First-principles data

formula & space group & system & functional & remark & result & experimental value \\
\hline
AuGaSeTe & P4/mmm, tetragonal & - & PBEsol & - & Fermi-surface average of v$_F$ 7.075 10⁵ m/s & - \\
Si5C3Ge2 & Imm2 & - & PET-OMat-S (machine-learned potential) & - & formation enthalpy 0.13 eV atom⁻¹ & - \\
CsCl-type MnHg & - & - & PBE & - & average volume per atom 18.1 Å3/atom & volume 18.21 Å³/atom (diffraction) \\
Zr2CN & P3m1 & - & PBE & - & mean density of states in a window of roughly ±0.4 eV centred on E$_F$ 0.254 states/eV per atom; E − E(P-3m1 ordering) -16.64 meV atom⁻¹ & - \\
RuFe$_2$Ni & P4/mmm, tetragonal & - & RPBE & - & mean density of states in a window of roughly ±0.2 eV centred on E$_F$ 1.621 states/eV per atom; spin polarisation near the Fermi level -24.69 %; largest on-site spin moment 2.766 μB & - \\
ZrAg & Pm-3m & - & LDA & doubtful: it includes the strain energy of another functional's geometry & energy relative to the P4/nmm phase 141.5 meV atom⁻¹ & - \\
SnTe$_2$ & Fd-3m, cubic & (001)-plane biaxial strain: +1.5% & r2SCAN & - & mean density of states in a window of roughly ±0.4 eV centred on E$_F$ 0.545 states/eV per atom & - \\
Ag$_3$AuCu$_2$Sn$_2$ & Pm, monoclinic & +3% biaxial strain in (010), no Poisson relaxation & PW91 & - & mean density of states in a window of roughly ±0.2 eV centred on E$_F$ 0.287 states/eV per atom; ⟨σ$_∥$⟩ (tension positive) 4.714 GPa & - \\